Calculated properties

GeV₂O₄ [Fd-3m] / r2SCAN+U / maximum atomic magnetic moment μ_max: 2.16 Bohr magnetons / μ_0M_s: 0.00 T / E(lowest non-FM order) − E(FM): -277 meV per magnetic atom
Li3FeN2 [I-42d] / r2SCAN+rVV10 / maximum atomic magnetic moment μ_max: 3.21 Bohr magnetons / μ_0M_s: 0.00 T / E(lowest non-FM order) − E(FM): -655.2 meV per magnetic atom
CaEu2H6 [P-6] / r²SCAN / maximum atomic magnetic moment μ_max: 6.60 Bohr magnetons / μ_0M_s: 1.42 T / E(lowest non-FM order) − E(FM): 10 meV per magnetic atom
CeMg2Cd3Zn [Fmm2] / GGA-PBE / maximum atomic magnetic moment μ_max: 1.02 Bohr magnetons / μ_0M_s: 0.00 T / modulus of the electron spin polarization P(EF): 0.0 % / E(lowest non-FM order) − E(FM): -3 meV per magnetic atom
Fe3Rh [Pm-3n] / GGA-PBE / maximum atomic magnetic moment μ_max: 2.73 Bohr magnetons / μ_0M_s: 2.02 T / modulus of the electron spin polarization P(EF): 11 % / E(lowest non-FM order) − E(FM): 80 meV per magnetic atom; vs experiment: Fe0.75Rh0.25 (alloy): saturation moment per atom 2.39 μB (0 K)
Cr2CCl2 [P63/mmc] / r2SCAN+rVV10 (remark: the magnetic order is undecided) / maximum atomic magnetic moment μ_max: 2.33 Bohr magnetons / μ_0M_s: 0.00 T
AlCu₄Ti₂ [R-3m] / r²SCAN / maximum atomic magnetic moment μ_max: 0.51 Bohr magnetons / μ_0M_s: 0.00 T / modulus of the electron spin polarization P(EF): 0.0 % / E(lowest non-FM order) − E(FM): -11 meV per magnetic atom
Mn₅Li₄O₉ [P1] / r²SCAN / maximum atomic magnetic moment μ_max: 3.79 Bohr magnetons / μ_0M_s: 1.49 T / modulus of the electron spin polarization P(EF): 100 % / E(lowest non-FM order) − E(FM): 11 meV per magnetic atom
SrCo2P2 [I4/mmm] / GGA-PBEsol (remark: the magnetic order is undecided) / maximum atomic magnetic moment μ_max: 0.33 Bohr magnetons / μ_0M_s: 0.10 T / modulus of the electron spin polarization P(EF): 33 % / E(lowest non-FM order) − E(FM): 1 meV per magnetic atom
FeNaSe₂ [I-42d] / r²SCAN / maximum atomic magnetic moment μ_max: 3.48 Bohr magnetons / μ_0M_s: 0.00 T / E(lowest non-FM order) − E(FM): -451 meV per magnetic atom
pyrochlore-type nickel trifluoride / r2SCAN+U / maximum atomic magnetic moment μ_max: 1.11 Bohr magnetons / μ_0M_s: 0.19 T / modulus of the electron spin polarization P(EF): 100 % / E(lowest non-FM order) − E(FM): 74.1 meV per magnetic atom
MoEuO₄Br [C2/m] / r²SCAN (remark: the magnetic order is undecided) / maximum atomic magnetic moment μ_max: 6.11 Bohr magnetons / μ_0M_s: 0.00 T / E(lowest non-FM order) − E(FM): 0.0 meV per magnetic atom
RhFe₂Si [P4/nmm] / r²SCAN / maximum atomic magnetic moment μ_max: 2.95 Bohr magnetons / μ_0M_s: 1.25 T / modulus of the electron spin polarization P(EF): 43 % / E(lowest non-FM order) − E(FM): 55.5 meV per magnetic atom
PdTlRb₂Cl₅ [Cmmm] / r²SCAN / maximum atomic magnetic moment μ_max: 0.82 Bohr magnetons / μ_0M_s: 0.00 T / E(lowest non-FM order) − E(FM): -92 meV per magnetic atom
Zn₂Mn₂LiP₃ [P3m1] / r2SCAN+rVV10 / maximum atomic magnetic moment μ_max: 3.75 Bohr magnetons / μ_0M_s: 0.00 T / E(lowest non-FM order) − E(FM): -432.9 meV per magnetic atom
SrMnCoGe2 [P4/nmm] / r²SCAN / maximum atomic magnetic moment μ_max: 3.69 Bohr magnetons / μ_0M_s: 0.00 T / modulus of the electron spin polarization P(EF): 0.0 % / E(lowest non-FM order) − E(FM): -92 meV per magnetic atom
CrGeO4 [Pmn21] / r2SCAN+U (remark: the magnetic order is undecided) / maximum atomic magnetic moment μ_max: 1.93 Bohr magnetons / μ_0M_s: 0.41 T / modulus of the electron spin polarization P(EF): 100 % / E(lowest non-FM order) − E(FM): 0.0 meV per magnetic atom
IrAuF₈ [P2₁] / GGA-PBE / maximum atomic magnetic moment μ_max: 1.12 Bohr magnetons / μ_0M_s: 0.00 T / modulus of the electron spin polarization P(EF): 0.0 % / E(lowest non-FM order) − E(FM): 0.0 meV per magnetic atom
Heusler MnPd₂Ge [Fm-3m] / r²SCAN / maximum atomic magnetic moment μ_max: 4.11 Bohr magnetons / μ_0M_s: 0.85 T / modulus of the electron spin polarization P(EF): 6 % / E(lowest non-FM order) − E(FM): 29 meV per magnetic atom; vs experiment: saturation moment per atom 0.8 μB (L21, spontaneous magnetisation at 4.2 or 5 K)
MnTcBr2Cl4 [C2] / r2SCAN+U / maximum atomic magnetic moment μ_max: 4.46 Bohr magnetons / μ_0M_s: 0.00 T / E(lowest non-FM order) − E(FM): -14.4 meV per magnetic atom
manganese uranate (MnUO₄) [Cmmm] / r2SCAN+U / maximum atomic magnetic moment μ_max: 4.13 Bohr magnetons / μ_0M_s: 0.74 T / E(lowest non-FM order) − E(FM): 5 meV per magnetic atom
rhombohedral double perovskite OsCrSr₂O₆ / PBE+U / maximum atomic magnetic moment μ_max: 2.30 Bohr magnetons / μ_0M_s: 0.00 T / E(lowest non-FM order) − E(FM): -206 meV per magnetic atom; vs experiment: ordered moment 2.03 μB (for Cr, give or take 0.3, at 2 K, by neutron diffraction, on a powder), saturation moment per atom 0.022 μB (polycrystal, 4.5 K, vibrating-sample magnetometry up to 35 T)
Cu₃SrO₄ [P4/mmm] / r2SCAN+rVV10 (remark: the magnetic order is undecided) / maximum atomic magnetic moment μ_max: 0.63 Bohr magnetons / μ_0M_s: 0.00 T / E(lowest non-FM order) − E(FM): -41 meV per magnetic atom
Ni₄LiO₅ [C2/m] / r2SCAN+U / maximum atomic magnetic moment μ_max: 1.62 Bohr magnetons / μ_0M_s: 0.00 T / modulus of the electron spin polarization P(EF): 0.0 % / E(lowest non-FM order) − E(FM): -13 meV per magnetic atom
MnCo [Pm-3m] / GGA-PBE / maximum atomic magnetic moment μ_max: 2.77 Bohr magnetons / μ_0M_s: 2.02 T / modulus of the electron spin polarization P(EF): 83 % / E(lowest non-FM order) − E(FM): 127.9 meV per magnetic atom
CrFe₂LiO₄ [C2] / PBE0 / maximum atomic magnetic moment μ_max: 3.41 Bohr magnetons / μ_0M_s: 0.00 T / E(lowest non-FM order) − E(FM): -5 meV per magnetic atom
hcp Co [P63/mmc] / r²SCAN / maximum atomic magnetic moment μ_max: 1.89 Bohr magnetons / μ_0M_s: 1.92 T / modulus of the electron spin polarization P(EF): 68 % / E(lowest non-FM order) − E(FM): 140.8 meV per magnetic atom; vs experiment: ordered moment 1.71 μB (powder, for Co), saturation magnetisation 1.81 T (0 K)
ZrMoF6 [Fm-3m] / r²SCAN / maximum atomic magnetic moment μ_max: 1.45 Bohr magnetons / μ_0M_s: 0.16 T / modulus of the electron spin polarization P(EF): 100 % / E(lowest non-FM order) − E(FM): 141 meV per magnetic atom
ScMnGa [P4122] / r²SCAN / maximum atomic magnetic moment μ_max: 3.39 Bohr magnetons / μ_0M_s: 0.00 T / modulus of the electron spin polarization P(EF): 0.0 % / E(lowest non-FM order) − E(FM): -169 meV per magnetic atom
Sr2MnRhO6 [Cmc21] / r²SCAN / maximum atomic magnetic moment μ_max: 2.39 Bohr magnetons / μ_0M_s: 0.19 T / E(lowest non-FM order) − E(FM): 44 meV per magnetic atom
MoNbCl₇ [C2/m] / r2SCAN+U+rVV10 / maximum atomic magnetic moment μ_max: 2.15 Bohr magnetons / μ_0M_s: 0.00 T / E(lowest non-FM order) − E(FM): -4 meV per magnetic atom
cobalt pyroborate (Co₂B₂O₅) [P-1] / GGA-PBE / maximum atomic magnetic moment μ_max: 2.48 Bohr magnetons / μ_0M_s: 0.00 T / E(lowest non-FM order) − E(FM): -13 meV per magnetic atom